Relaxed structures from a DFT study of Sn on C's site in Si2CN4 (Aea2)

They can include metastable forms and reference structures, such as a clean host or a free molecule. Learned potentials proposed many of the starting structures, and made any amorphous part.

A periodic cell (C11N48Si24Sn, charge -1, atomic moments summing to 0.7 μB), relaxed in r2SCAN with forces of up to 0.11 eV/Å left:
84
Lattice="10.9346 0 0 5.4673 -6.963 -7.2743 5.4673 6.963 -7.2743" pbc="T T T"
C 16.438 -0.024 -14.336
Sn 20.985 0.168 -14.331
N 19.267 -1.267 -11.864
C 13.709 0.102 -11.913
N 13.546 1.294 -11.945
N 13.92 -1.082 -11.792
C 19.094 -0.073 -11.83
N 18.944 1.124 -11.751
Si 13.143 -4.162 -9.741
Si 7.676 -4.108 -9.673
Si 10.439 -2.838 -9.744
Si 15.854 -2.816 -9.694
Si 11.433 2.837 -9.743
Si 16.939 2.792 -9.688
Si 14.189 4.085 -9.694
Si 8.713 4.171 -9.705
N 10.88 -1.212 -9.583
C 10.954 -0.007 -9.604
N 11.029 1.198 -9.579
N 16.062 -1.169 -9.392
C 16.399 -0.014 -9.431
N 16.741 1.139 -9.406
N 11.642 -3.808 -8.955
N 8.926 -3.13 -8.966
N 12.94 3.138 -8.958
N 17.116 -3.69 -8.934
N 14.365 -3.26 -8.943
N 7.493 3.238 -8.943
N 15.666 3.659 -8.94
N 10.221 3.78 -8.949
Si 11.487 -4.176 -7.277
Si 14.159 -2.838 -7.286
Si 8.841 -2.701 -7.299
Si 13.08 2.753 -7.284
Si 7.692 2.868 -7.274
Si 10.394 4.144 -7.275
Si 6.036 -3.963 -7.216
Si 15.889 4.021 -7.243
N 13.486 -1.294 -7.127
N 8.71 -1.037 -7.133
C 13.466 -0.088 -7.114
C 8.509 0.147 -7.126
N 8.373 1.34 -7.066
N 11.035 -5.784 -7.031
N 13.412 1.114 -7.047
N 10.918 5.735 -7.034
N 5.577 5.479 -6.837
N 5.927 -5.48 -6.613
N 6.136 2.906 -6.555
N 13.023 -3.908 -6.521
N 7.543 -3.452 -6.513
N 10.312 -3.171 -6.523
N 15.7 -2.937 -6.549
N 11.568 3.12 -6.52
N 14.324 3.653 -6.53
N 8.851 3.927 -6.531
Si 7.644 -4.05 -4.912
Si 6.036 2.776 -4.858
Si 14.2 4.064 -4.875
Si 13.132 -4.214 -4.83
Si 4.883 -2.752 -4.848
Si 10.42 -2.836 -4.835
Si 11.439 2.806 -4.829
Si 8.73 4.253 -4.849
N 10.843 -1.217 -4.55
C 10.941 -0.015 -4.568
N 5.096 -1.126 -4.461
C 5.455 0.022 -4.468
N 11.04 1.188 -4.518
N 5.811 1.169 -4.389
N 11.614 -3.836 -4.098
N 6.156 -3.661 -4.109
N 3.395 -3.216 -4.099
N 8.897 -3.158 -4.101
N 12.967 3.142 -4.092
N 7.516 3.268 -4.115
N 4.773 3.7 -4.121
N 10.242 3.818 -4.104
C 8.158 -0.049 -2.298
N 8.019 1.148 -2.339
N 2.912 -1.155 -2.201
N 8.321 -1.24 -2.177
C 2.748 0.039 -2.177
N 2.601 1.235 -2.113

A periodic cell (C11N48Si24Sn, charge -1, atomic moments summing to 0.7 μB), relaxed in r2SCAN with forces of up to 0.15 eV/Å left:
84
Lattice="10.9346 0 0 5.4673 -6.963 -7.2743 5.4673 6.963 -7.2743" pbc="T T T"
C 16.368 0.068 -14.321
Sn 11.542 -0.396 -14.079
N 19.112 -1.21 -11.866
C 19.047 -0.007 -11.87
N 13.883 -1.135 -11.757
C 13.718 0.06 -11.819
N 13.503 1.246 -11.846
N 18.93 1.196 -11.768
Si 7.736 -4.017 -9.763
Si 11.419 2.866 -9.76
Si 13.175 -4.145 -9.699
Si 10.457 -2.783 -9.735
Si 15.903 -2.771 -9.696
Si 16.966 2.861 -9.704
Si 14.181 4.125 -9.674
Si 8.737 4.227 -9.732
C 10.884 0.059 -9.588
N 10.887 1.266 -9.626
N 10.872 -1.146 -9.511
N 16.113 -1.116 -9.417
C 16.41 0.049 -9.45
N 16.689 1.222 -9.417
N 17.178 -3.653 -8.971
N 8.955 -3.091 -8.955
N 12.944 3.119 -8.988
N 7.529 3.273 -8.953
N 10.25 3.874 -8.967
N 11.67 -3.739 -8.946
N 14.404 -3.209 -8.947
N 15.704 3.754 -8.937
Si 6.021 -4.091 -7.298
Si 11.483 -4.095 -7.273
Si 14.231 -2.854 -7.273
Si 8.772 -2.756 -7.284
N 12.851 0.928 -7.328
Si 12.978 2.614 -7.332
Si 7.73 2.848 -7.295
Si 10.399 4.211 -7.282
C 13.328 -0.165 -7.161
Si 15.745 3.829 -7.21
C 8.338 0.066 -7.087
N 8.331 1.273 -7.125
N 10.982 -5.692 -7.019
N 5.349 -5.585 -7.034
N 13.753 -1.27 -6.951
N 8.358 -1.137 -6.994
N 10.8 5.831 -7.013
N 15.775 -3.025 -6.557
N 13.023 -3.853 -6.531
N 7.568 -3.743 -6.543
N 10.299 -3.076 -6.524
N 6.199 3.007 -6.541
N 11.574 3.216 -6.536
N 14.321 3.184 -6.499
N 8.868 3.907 -6.527
N 15.508 5.289 -6.401
Si 14.359 4.245 -5.064
Si 7.685 -4.076 -4.868
Si 4.933 -2.758 -4.878
Si 13.15 -4.155 -4.842
Si 10.423 -2.739 -4.837
Si 6.066 2.806 -4.829
Si 11.542 2.909 -4.838
Si 8.778 4.202 -4.832
C 10.96 0.082 -4.571
N 5.228 -1.146 -4.499
N 10.76 -1.112 -4.533
C 5.502 0.024 -4.514
N 11.153 1.27 -4.544
N 5.779 1.192 -4.447
N 6.171 -3.698 -4.139
N 11.637 -3.726 -4.102
N 3.433 -3.166 -4.118
N 8.908 -3.134 -4.093
N 7.579 3.209 -4.099
N 13.058 3.277 -4.148
N 4.832 3.763 -4.106
N 10.296 3.858 -4.103
C 2.777 0.103 -2.266
N 2.879 -1.105 -2.241
C 8.178 -0.021 -2.172
N 8.018 1.173 -2.192
N 2.655 1.299 -2.211
N 8.315 -1.22 -2.109

A periodic cell (C11N48Si24Sn, charge +1, atomic moments summing to 0.7 μB), relaxed in r2SCAN with forces of up to 0.14 eV/Å left:
84
Lattice="10.9346 0 0 5.4673 -6.963 -7.2743 5.4673 6.963 -7.2743" pbc="T T T"
C 16.403 -0.002 -14.339
N 13.823 -1.168 -11.864
C 13.707 0.031 -11.865
C 19.098 -0.031 -11.868
N 18.985 1.169 -11.868
N 19.197 -1.236 -11.808
N 13.607 1.236 -11.803
Si 7.591 -4.173 -9.674
Si 13.105 -4.107 -9.69
Si 10.378 -2.814 -9.692
Si 15.814 -2.758 -9.713
Si 11.497 2.817 -9.69
Si 16.989 2.761 -9.707
Si 8.765 4.113 -9.688
Si 14.282 4.178 -9.675
C 16.404 0.002 -9.454
N 10.593 -1.158 -9.4
N 15.945 -1.11 -9.431
C 10.935 0.002 -9.427
N 16.86 1.114 -9.418
N 11.278 1.162 -9.397
N 11.62 -3.734 -8.928
N 17.089 -3.602 -8.931
N 8.902 -3.345 -8.938
N 14.35 -3.229 -8.923
N 7.52 3.234 -8.921
N 12.971 3.355 -8.936
N 15.717 3.613 -8.928
N 10.251 3.735 -8.931
Si 11.464 -4.137 -7.259
Si 5.895 -3.958 -7.256
Si 8.704 -2.888 -7.278
Si 14.149 -2.744 -7.266
Si 7.722 2.739 -7.268
Si 13.16 2.883 -7.279
Si 10.404 4.134 -7.262
N 15.897 -5.399 -7.192
C 13.598 0.053 -7.154
Si 15.973 3.949 -7.247
N 8.274 -1.266 -7.106
N 13.591 -1.154 -7.141
C 8.272 -0.059 -7.15
N 8.28 1.148 -7.149
N 13.591 1.26 -7.124
N 5.933 5.413 -7.106
N 11.103 -5.771 -7.046
N 10.769 5.767 -7.044
N 7.459 -3.822 -6.514
N 12.979 -3.768 -6.51
N 10.219 -3.201 -6.509
N 15.705 -2.885 -6.498
N 6.168 2.876 -6.497
N 11.645 3.194 -6.51
N 8.89 3.764 -6.51
N 14.409 3.809 -6.515
Si 13.141 -4.168 -4.851
Si 8.729 4.169 -4.852
Si 7.662 -4.134 -4.828
Si 4.927 -2.761 -4.795
Si 10.411 -2.819 -4.846
Si 6.008 2.763 -4.792
Si 11.462 2.817 -4.845
Si 14.205 4.133 -4.832
N 10.875 -1.206 -4.596
C 10.936 0 -4.641
N 10.997 1.205 -4.584
C 5.466 0.002 -4.373
N 5.339 -1.195 -4.325
N 5.593 1.198 -4.317
N 6.131 -3.807 -4.103
N 11.615 -3.816 -4.101
N 3.409 -3.184 -4.087
N 8.865 -3.083 -4.093
N 13.005 3.086 -4.09
N 7.526 3.185 -4.088
N 4.801 3.81 -4.105
N 10.255 3.815 -4.106
N 3.075 -1.137 -2.218
C 2.631 -0.035 -2.172
C 8.312 0.042 -2.172
N 7.862 1.14 -2.225
N 8.928 -1.034 -2.009
N 2.024 1.044 -2.017
Sn 10.928 -0.015 -0.903

A periodic cell (C11N48Si24Sn, charge +1, atomic moments summing to 0.7 μB), relaxed in r2SCAN with forces of up to 0.26 eV/Å left:
84
Lattice="10.9346 0 0 5.4673 -6.963 -7.2743 5.4673 6.963 -7.2743" pbc="T T T"
C 16.371 0.016 -14.296
Sn 10.891 -0.14 -13.105
N 19.765 -1.008 -12.171
C 19.167 0.067 -11.975
C 13.69 -0.032 -11.867
N 13.39 1.142 -11.887
N 13.893 -1.216 -11.817
N 18.773 1.178 -11.826
Si 13.143 -4.18 -9.687
Si 7.688 -4.106 -9.726
Si 10.426 -2.822 -9.7
Si 15.859 -2.841 -9.711
Si 11.431 2.832 -9.702
Si 16.943 2.789 -9.74
Si 14.189 4.115 -9.706
Si 8.701 4.16 -9.697
N 16.65 1.143 -9.574
N 10.804 -1.191 -9.468
C 10.925 0.009 -9.467
C 16.425 -0.037 -9.523
N 16.213 -1.219 -9.43
N 11.038 1.208 -9.441
N 17.1 -3.789 -8.963
N 8.901 -3.159 -8.959
N 7.498 3.168 -8.954
N 12.949 3.179 -8.967
N 15.68 3.649 -8.971
N 10.224 3.812 -8.955
N 11.626 -3.794 -8.947
N 14.359 -3.204 -8.944
Si 5.946 -4.075 -7.283
Si 11.46 -4.142 -7.272
Si 8.715 -2.839 -7.278
Si 14.176 -2.785 -7.286
Si 7.709 2.75 -7.292
Si 13.125 2.825 -7.295
Si 15.931 3.957 -7.314
Si 10.381 4.163 -7.278
N 5.807 5.466 -7.203
N 13.684 -1.19 -7.072
C 8.238 -0.047 -7.066
C 13.61 0.013 -7.074
N 8.24 1.157 -7.117
N 11.081 -5.756 -6.975
N 16.018 -5.554 -7.039
N 8.243 -1.25 -6.963
N 13.521 1.213 -7.02
N 10.726 5.787 -6.991
N 7.501 -3.853 -6.553
N 14.383 3.77 -6.563
N 12.986 -3.786 -6.53
N 10.242 -3.156 -6.537
N 15.722 -3.02 -6.525
N 6.159 2.945 -6.519
N 11.621 3.207 -6.544
N 8.871 3.773 -6.528
Si 7.646 -4.154 -4.865
Si 13.087 -4.085 -4.859
Si 10.364 -2.766 -4.865
Si 11.502 2.855 -4.869
Si 8.742 4.099 -4.851
Si 14.27 4.173 -4.907
Si 4.918 -2.794 -4.827
Si 6.017 2.744 -4.814
N 10.654 -1.123 -4.61
C 10.972 0.041 -4.62
N 11.293 1.204 -4.577
C 5.453 -0.016 -4.458
N 5.294 -1.207 -4.441
N 5.609 1.176 -4.384
N 6.123 -3.815 -4.121
N 11.6 -3.71 -4.114
N 3.409 -3.21 -4.098
N 8.86 -3.191 -4.117
N 7.526 3.149 -4.093
N 12.989 3.361 -4.106
N 10.247 3.746 -4.105
N 4.818 3.797 -4.121
C 2.725 0.024 -2.282
N 2.608 1.226 -2.296
N 2.846 -1.174 -2.227
C 8.241 -0.029 -2.167
N 8.019 1.155 -2.157
N 8.466 -1.213 -2.114

A periodic cell (C11N48Si24Sn, charge +3, net moment 1 μB), relaxed in HSE06 with forces of up to 0.13 eV/Å left:
84
Lattice="10.9346 0 0 5.4673 -6.963 -7.2743 5.4673 6.963 -7.2743" pbc="T T T"
C 16.362 0.08 -14.31
N 13.718 -1.003 -12.367
N 19.414 -1.109 -12.095
C 19.195 0.066 -11.976
C 13.692 0.162 -11.896
N 18.992 1.242 -11.826
N 13.595 1.303 -11.659
Si 7.646 -4.059 -9.759
Si 13.114 -4.11 -9.687
Si 10.37 -2.788 -9.7
Si 15.867 -2.837 -9.67
Si 11.384 2.834 -9.693
Si 16.896 2.764 -9.744
Si 8.674 4.184 -9.69
Si 14.114 4.204 -9.676
N 10.704 -1.147 -9.526
C 10.826 0.044 -9.48
N 16.312 -1.234 -9.392
C 16.454 -0.045 -9.425
N 16.597 1.148 -9.404
N 10.944 1.238 -9.396
N 17.07 -3.891 -8.958
N 7.459 3.203 -8.956
N 12.901 3.189 -8.957
N 15.632 3.692 -8.997
N 10.19 3.875 -8.967
N 11.603 -3.733 -8.945
N 8.862 -3.187 -8.931
N 14.355 -3.19 -8.942
Si 15.661 3.88 -7.351
Si 6.081 -4.294 -7.269
Si 11.447 -4.068 -7.264
Si 14.233 -2.866 -7.263
Si 8.729 -2.798 -7.263
Si 12.986 2.714 -7.301
Si 7.709 2.771 -7.323
Si 10.378 4.233 -7.3
N 13.289 1.078 -7.064
N 6.358 -6.008 -6.976
N 11.051 -5.702 -7.009
N 8.304 -1.172 -7.035
N 14.035 -1.206 -6.977
C 13.656 -0.069 -7.042
C 8.164 0.007 -7.011
N 10.665 5.859 -7.01
Sn 7.296 6.11 -7.04
N 8.014 1.205 -6.927
N 8.781 3.925 -6.584
N 7.54 -3.787 -6.474
N 12.958 -3.747 -6.516
N 15.708 -3.418 -6.513
N 10.238 -3.096 -6.507
N 11.508 3.196 -6.542
N 6.178 3.26 -6.489
N 14.24 3.643 -6.532
N 5.899 4.778 -6.545
Si 4.911 -2.84 -4.884
Si 11.39 2.893 -4.854
Si 8.689 4.216 -4.857
Si 14.165 4.189 -4.887
Si 13.108 -4.109 -4.846
Si 7.653 -4.005 -4.78
Si 10.397 -2.715 -4.832
N 5.34 -1.202 -4.763
C 5.506 -0.018 -4.752
Si 5.961 2.812 -4.761
N 5.679 1.174 -4.717
N 10.842 -1.11 -4.562
C 10.928 0.088 -4.572
N 11.031 1.284 -4.513
N 6.114 -3.768 -4.081
N 11.578 -3.762 -4.111
N 3.364 -3.058 -4.094
N 8.847 -3.012 -4.09
N 7.465 3.311 -4.08
N 12.891 3.329 -4.114
N 4.696 3.732 -4.08
N 10.183 3.896 -4.109
N 2.662 1.203 -2.477
N 7.97 1.198 -2.274
C 2.713 0.063 -2.233
C 8.19 0.029 -2.143
N 8.418 -1.144 -1.961
N 2.69 -1.12 -1.778

A periodic cell (C11N48Si24Sn, charge +2), relaxed in HSE06:
84
Lattice="10.9346 0 0 5.4673 -6.963 -7.2743 5.4673 6.963 -7.2743" pbc="T T T"
C 16.368 0.07 -14.306
N 13.701 -1.025 -12.332
N 19.426 -1.12 -12.096
C 19.206 0.055 -11.976
C 13.691 0.141 -11.895
N 18.993 1.228 -11.817
N 13.583 1.292 -11.675
Si 7.658 -4.055 -9.742
Si 13.123 -4.123 -9.683
Si 10.387 -2.784 -9.696
Si 15.878 -2.845 -9.661
Si 11.387 2.847 -9.699
Si 16.918 2.769 -9.734
Si 8.679 4.215 -9.687
Si 14.123 4.184 -9.685
N 10.756 -1.143 -9.542
C 10.844 0.052 -9.496
N 16.248 -1.216 -9.394
C 16.441 -0.036 -9.42
N 10.93 1.249 -9.41
N 16.631 1.15 -9.392
N 7.479 3.212 -8.957
N 12.909 3.179 -8.958
N 15.64 3.683 -8.995
N 10.203 3.891 -8.964
N 17.094 -3.854 -8.944
N 11.612 -3.737 -8.939
N 8.878 -3.159 -8.933
N 14.366 -3.215 -8.936
Si 6.066 -4.349 -7.254
Si 11.434 -4.079 -7.258
Si 14.234 -2.892 -7.258
Si 8.72 -2.787 -7.258
Si 13 2.706 -7.302
Si 7.742 2.804 -7.318
Si 15.679 3.88 -7.35
Si 10.4 4.226 -7.289
N 8.313 -1.153 -7.054
C 13.639 -0.087 -7.053
N 13.302 1.069 -7.078
N 5.959 -6.022 -7.007
N 10.974 -5.699 -7.019
N 13.985 -1.232 -6.984
C 8.173 0.026 -7.03
N 10.783 5.835 -6.991
Sn 7.05 6.334 -7.036
N 8.02 1.221 -6.946
N 8.846 3.881 -6.56
N 7.541 -3.771 -6.492
N 12.956 -3.779 -6.516
N 15.711 -3.387 -6.511
N 10.245 -3.075 -6.508
N 11.534 3.18 -6.536
N 6.208 3.276 -6.485
N 14.26 3.625 -6.53
N 5.901 4.781 -6.541
Si 4.916 -2.838 -4.886
Si 8.702 4.222 -4.866
Si 14.18 4.175 -4.885
Si 13.119 -4.118 -4.841
Si 7.658 -4.027 -4.812
Si 10.402 -2.726 -4.828
Si 5.984 2.82 -4.763
Si 11.401 2.891 -4.847
N 5.322 -1.19 -4.734
C 5.502 -0.01 -4.75
N 5.686 1.181 -4.744
C 10.933 0.079 -4.561
N 10.84 -1.119 -4.533
N 11.041 1.274 -4.524
N 6.129 -3.755 -4.084
N 11.589 -3.77 -4.107
N 3.372 -3.065 -4.093
N 8.855 -3.038 -4.095
N 7.483 3.302 -4.073
N 12.909 3.315 -4.11
N 4.714 3.732 -4.077
N 10.198 3.897 -4.101
N 2.685 1.223 -2.441
N 7.946 1.177 -2.277
C 8.187 0.011 -2.151
C 2.731 0.068 -2.236
N 8.423 -1.161 -1.983
N 2.691 -1.115 -1.822

A periodic cell (C11N48Si24Sn, charge +1, net moment 1 μB), relaxed in HSE06 with forces of up to 0.18 eV/Å left:
84
Lattice="10.9346 0 0 5.4673 -6.963 -7.2743 5.4673 6.963 -7.2743" pbc="T T T"
C 16.397 -0.006 -14.28
Sn 10.943 0.023 -13.191
N 19.826 -0.981 -12.084
N 12.965 0.959 -12.079
C 13.576 -0.107 -11.928
C 19.215 0.085 -11.932
N 14 -1.202 -11.811
N 18.791 1.18 -11.814
Si 13.166 -4.172 -9.665
Si 7.682 -4.105 -9.7
Si 10.433 -2.838 -9.673
Si 15.875 -2.829 -9.7
Si 11.418 2.826 -9.681
Si 16.92 2.815 -9.704
Si 14.168 4.093 -9.704
Si 8.694 4.165 -9.675
N 10.82 -1.201 -9.454
N 16.244 -1.192 -9.523
C 10.926 -0.006 -9.454
C 16.393 -0.004 -9.532
N 11.032 1.19 -9.452
N 16.541 1.185 -9.516
N 11.641 -3.81 -8.927
N 17.11 -3.743 -8.943
N 8.91 -3.175 -8.936
N 14.368 -3.176 -8.929
N 7.49 3.167 -8.932
N 12.941 3.163 -8.939
N 15.683 3.738 -8.938
N 10.213 3.797 -8.929
Si 11.465 -4.155 -7.253
Si 5.895 -4.068 -7.27
Si 8.698 -2.859 -7.259
Si 14.176 -2.754 -7.267
Si 7.695 2.743 -7.274
Si 13.14 2.835 -7.263
Si 15.93 4.001 -7.266
Si 10.393 4.144 -7.256
N 16.017 -5.543 -7.128
N 13.65 -1.158 -7.086
C 13.618 0.038 -7.052
N 8.18 1.141 -7.088
N 11.111 -5.784 -6.968
N 8.269 -1.253 -6.967
C 8.221 -0.057 -7.049
N 13.577 1.236 -6.974
N 5.958 5.399 -6.96
N 10.749 5.772 -6.977
N 7.468 -3.85 -6.534
N 12.982 -3.769 -6.51
N 10.222 -3.199 -6.518
N 15.722 -2.939 -6.515
N 6.146 2.945 -6.499
N 11.627 3.183 -6.517
N 8.878 3.752 -6.508
N 14.377 3.823 -6.534
Si 7.578 -4.212 -4.87
Si 14.278 4.199 -4.864
Si 13.088 -4.083 -4.839
Si 4.903 -2.765 -4.816
Si 10.339 -2.82 -4.848
Si 6.023 2.754 -4.79
Si 11.517 2.802 -4.845
Si 8.774 4.064 -4.834
N 10.563 -1.156 -4.593
C 10.928 -0.009 -4.612
N 11.294 1.138 -4.592
N 5.239 -1.18 -4.379
C 5.461 -0.007 -4.42
N 5.684 1.169 -4.383
N 6.103 -3.792 -4.094
N 11.601 -3.713 -4.086
N 8.862 -3.363 -4.089
N 3.403 -3.204 -4.074
N 7.524 3.191 -4.067
N 12.996 3.345 -4.092
N 10.258 3.697 -4.084
N 4.819 3.779 -4.089
N 8.352 -1.227 -2.261
N 2.578 1.216 -2.27
N 2.841 -1.169 -2.187
C 2.707 0.022 -2.247
C 8.219 -0.032 -2.244
N 8.079 1.158 -2.191

A periodic cell (C11N48Si24Sn), relaxed in HSE06:
84
Lattice="10.9346 0 0 5.4673 -6.963 -7.2743 5.4673 6.963 -7.2743" pbc="T T T"
C 16.401 0 -14.335
N 13.813 -1.162 -11.867
N 19.271 -1.221 -11.888
C 13.671 0.028 -11.897
C 19.134 -0.026 -11.901
N 13.538 1.223 -11.883
N 18.988 1.163 -11.873
Si 7.608 -4.142 -9.67
Si 13.131 -4.144 -9.689
Si 10.399 -2.824 -9.706
Si 15.814 -2.755 -9.716
Si 11.472 2.829 -9.706
Si 16.989 2.756 -9.714
Si 8.736 4.148 -9.687
Si 14.264 4.148 -9.668
N 10.649 -1.164 -9.452
N 15.914 -1.091 -9.467
C 10.938 0.002 -9.474
C 16.403 0.001 -9.488
N 16.89 1.093 -9.464
N 11.226 1.169 -9.448
N 11.635 -3.753 -8.935
N 17.109 -3.556 -8.938
N 8.917 -3.294 -8.944
N 14.356 -3.226 -8.925
N 7.514 3.226 -8.924
N 12.952 3.305 -8.943
N 15.696 3.557 -8.934
N 10.234 3.755 -8.936
Si 11.473 -4.139 -7.264
Si 5.885 -3.905 -7.262
Si 8.722 -2.857 -7.284
Si 14.15 -2.744 -7.272
Si 7.721 2.74 -7.273
Si 13.144 2.855 -7.285
Si 15.985 3.896 -7.256
Si 10.394 4.139 -7.264
N 13.519 -1.175 -7.164
C 13.53 0.024 -7.155
N 8.356 1.172 -7.173
N 8.344 -1.224 -7.087
C 8.339 -0.027 -7.15
N 13.519 1.221 -7.108
N 11.116 -5.778 -7.042
N 15.931 -5.295 -6.998
N 5.931 5.286 -6.971
N 10.752 5.778 -7.04
N 7.462 -3.752 -6.523
N 12.988 -3.78 -6.514
N 10.229 -3.207 -6.51
N 15.705 -2.791 -6.508
N 6.166 2.779 -6.506
N 11.637 3.205 -6.51
N 14.407 3.743 -6.522
N 8.88 3.777 -6.512
Si 13.149 -4.166 -4.852
Si 7.649 -4.113 -4.852
Si 14.222 4.114 -4.854
Si 8.72 4.168 -4.852
Si 10.409 -2.822 -4.843
Si 4.918 -2.74 -4.803
Si 6.016 2.738 -4.8
Si 11.462 2.824 -4.842
N 10.842 -1.195 -4.608
C 10.936 0.002 -4.635
N 11.03 1.199 -4.595
N 5.316 -1.185 -4.279
C 5.466 0.001 -4.32
N 5.617 1.188 -4.259
N 6.13 -3.775 -4.111
N 11.623 -3.81 -4.108
N 3.406 -3.178 -4.086
N 8.873 -3.118 -4.09
N 12.997 3.124 -4.091
N 7.529 3.177 -4.088
N 4.805 3.777 -4.11
N 10.246 3.813 -4.109
N 2.987 -1.13 -2.206
C 2.613 0 -2.156
C 8.326 0.004 -2.155
N 7.945 1.13 -2.212
N 8.807 -1.111 -2.003
N 2.145 1.12 -2.015
Sn 10.918 -0.013 -0.358

A periodic cell (C11N48Si24Sn, charge -1, net moment 1 μB), relaxed in HSE06:
84
Lattice="10.9346 0 0 5.4673 -6.963 -7.2743 5.4673 6.963 -7.2743" pbc="T T T"
C 16.402 -0.002 -14.314
N 13.505 1.214 -11.957
N 19.298 -1.214 -11.95
C 13.653 0.026 -11.906
C 19.151 -0.026 -11.903
N 13.831 -1.156 -11.794
N 18.972 1.157 -11.794
Si 13.141 -4.177 -9.697
Si 7.669 -4.074 -9.679
Si 10.43 -2.825 -9.718
Si 15.845 -2.796 -9.698
Si 11.44 2.823 -9.718
Si 16.958 2.799 -9.697
Si 14.2 4.076 -9.678
Si 8.73 4.178 -9.696
N 10.804 -1.191 -9.505
C 10.936 -0.001 -9.53
C 16.402 0.002 -9.464
N 11.068 1.19 -9.499
N 16.03 -1.135 -9.445
N 16.773 1.14 -9.434
N 11.639 -3.784 -8.935
N 17.122 -3.641 -8.937
N 14.371 -3.256 -8.93
N 8.922 -3.146 -8.943
N 12.947 3.147 -8.944
N 7.497 3.26 -8.93
N 15.683 3.647 -8.935
N 10.23 3.783 -8.936
Si 11.481 -4.15 -7.259
Si 8.772 -2.769 -7.268
Si 14.17 -2.808 -7.273
Si 7.699 2.808 -7.275
Si 13.097 2.768 -7.269
Si 10.388 4.146 -7.259
Si 5.943 -3.974 -7.231
N 13.494 -1.259 -7.171
N 8.37 1.257 -7.18
Si 15.924 3.976 -7.228
C 13.467 -0.062 -7.116
C 8.401 0.061 -7.116
N 11.061 -5.773 -7.015
N 8.469 -1.129 -7.009
N 13.404 1.129 -7.018
N 10.808 5.769 -7.02
N 5.365 -5.428 -6.756
N 5.559 5.429 -6.746
N 13.011 -3.848 -6.513
N 7.509 -3.637 -6.521
N 10.275 -3.171 -6.509
N 15.719 -2.835 -6.532
N 6.151 2.837 -6.531
N 11.594 3.167 -6.508
N 14.358 3.636 -6.519
N 8.859 3.845 -6.511
Si 7.644 -4.113 -4.885
Si 14.226 4.114 -4.884
Si 13.156 -4.185 -4.835
Si 4.919 -2.755 -4.83
Si 10.408 -2.829 -4.827
Si 6.017 2.754 -4.828
Si 11.461 2.826 -4.825
Si 8.715 4.185 -4.834
N 10.784 -1.192 -4.558
C 10.935 -0.001 -4.582
N 11.085 1.19 -4.55
C 5.469 0 -4.386
N 5.279 -1.179 -4.342
N 5.659 1.179 -4.334
N 11.633 -3.802 -4.099
N 6.146 -3.743 -4.106
N 3.413 -3.181 -4.09
N 8.89 -3.196 -4.088
N 7.523 3.181 -4.091
N 12.98 3.196 -4.089
N 4.789 3.741 -4.105
N 10.238 3.802 -4.1
N 2.961 -1.124 -2.207
C 8.164 -0.057 -2.207
C 2.773 0.06 -2.208
N 7.978 1.127 -2.208
N 8.38 -1.238 -2.136
N 2.553 1.239 -2.136
Sn 10.939 -0.003 -0.627

A periodic cell (C11N48Si24Sn, charge -2), relaxed in HSE06 with forces of up to 0.24 eV/Å left:
84
Lattice="10.9346 0 0 5.4673 -6.963 -7.2743 5.4673 6.963 -7.2743" pbc="T T T"
C 16.436 -0.027 -14.34
Sn 11.081 -0.018 -12.942
C 19.042 -0.046 -11.879
N 18.964 1.152 -11.882
N 14.059 -1.15 -11.806
N 19.121 -1.244 -11.831
C 13.832 0.036 -11.692
N 13.616 1.203 -11.541
Si 14.154 4.046 -9.791
Si 13.136 -4.199 -9.741
Si 7.718 -4.122 -9.669
Si 15.885 -2.887 -9.683
Si 10.445 -2.803 -9.736
Si 11.433 2.817 -9.725
Si 16.893 2.792 -9.692
Si 8.702 4.162 -9.704
N 10.981 -1.215 -9.504
C 16.438 -0.057 -9.455
C 10.992 -0.012 -9.507
N 16.232 -1.242 -9.428
N 16.662 1.12 -9.433
N 11.014 1.186 -9.433
N 11.62 -3.836 -8.979
N 14.355 -3.245 -8.966
N 8.915 -3.066 -8.974
N 7.473 3.219 -8.956
N 15.638 3.703 -8.982
N 17.124 -3.818 -8.923
N 12.93 3.153 -8.949
N 10.205 3.768 -8.945
Si 11.458 -4.166 -7.296
Si 14.184 -2.857 -7.298
Si 8.852 -2.543 -7.313
N 9.009 -0.842 -7.3
Si 13.136 2.802 -7.285
Si 7.619 2.92 -7.267
Si 10.411 4.123 -7.276
Si 15.843 4.337 -7.339
N 16.197 5.927 -7.312
Si 6.196 -3.911 -7.185
N 13.729 -1.232 -7.101
C 13.62 -0.036 -7.097
C 8.474 0.22 -7.144
N 10.883 5.74 -7.062
N 11.065 -5.795 -7.02
N 13.507 1.157 -7.047
N 7.966 1.29 -6.951
N 10.279 -3.173 -6.554
N 6.111 3.257 -6.554
N 12.98 -3.84 -6.541
N 15.681 -3.153 -6.535
N 7.505 -3.041 -6.47
N 11.601 3.118 -6.52
N 14.329 3.777 -6.54
N 8.884 3.851 -6.521
N 6.645 -5.277 -6.33
Si 7.516 -4.261 -5.079
Si 13.116 -4.173 -4.855
Si 4.903 -2.795 -4.853
Si 5.982 2.862 -4.905
Si 14.161 4.118 -4.876
Si 10.349 -2.909 -4.85
Si 11.472 2.736 -4.842
Si 8.763 4.172 -4.83
C 5.414 0.043 -4.652
N 10.757 -1.271 -4.562
N 5.167 -1.13 -4.626
C 10.939 -0.089 -4.602
N 11.128 1.099 -4.601
N 5.645 1.221 -4.629
N 8.846 -3.293 -4.169
N 11.598 -3.86 -4.109
N 6.124 -3.714 -4.082
N 3.377 -3.178 -4.106
N 12.981 3.121 -4.091
N 7.493 3.228 -4.122
N 10.254 3.692 -4.08
N 4.753 3.793 -4.124
N 8.278 -1.259 -2.326
C 8.17 -0.07 -2.311
N 8.035 1.13 -2.271
N 2.923 -1.155 -2.188
C 2.805 0.038 -2.18
N 2.733 1.236 -2.147
